Computed values

When Sr2Sc2O5 in C2/m is calculated with PBEsol, the mean atomic volume is 15 Å^3/atom.
We ran HSE06 on Na2PtS2 in Immm (-1.6% uniaxial strain along [010]) and found that its mean atomic volume is 20 Å^3/atom.
When W2Co3Ag3 in Amm2 (at 7.5 GPa) is calculated with MS1, the mean atomic volume is 14 Å^3/atom.
When Co2CuAl4 in R-3m is calculated with LDA, the mean atomic volume is 13 Å^3/atom.
When Ba2ZrGeO6 in P4/mmm is calculated with MS1, the mean atomic volume is 13 Å^3/atom.
When Ag3BiO4 in P-43m is calculated with optPBE-vdW, the mean atomic volume is 18 Å^3/atom.
We ran PBEsol on MgCu2TiTe4 in I-42m and found that its mean atomic volume is 28 Å^3/atom.
When Cr7Ga3 in C2/m is calculated with MACE-MPA-0 (machine-learned potential), the mean atomic volume is 13 Å^3/atom.
We ran r2SCAN on orthorhombic tantalum(V) nitride (+3% uniaxial strain along [100]) and found that its mean atomic volume is 13 Å^3/atom. In experiments on unstrained Ta3N5 (Cmcm), the volume is 12.82 Å³/atom (diffraction).
We ran MACE-MPA-0 (machine-learned potential) on FePbGe in Ima2 and found that its mean atomic volume is 19 Å^3/atom.
We ran r2SCAN on Ti5In4Ga in P4/mmm (+3% uniaxial strain along [110]) and found that its mean atomic volume is 18 Å^3/atom.
We ran r2SCAN on LaAgZn2 in Fm-3m and found that its mean atomic volume is 21 Å^3/atom.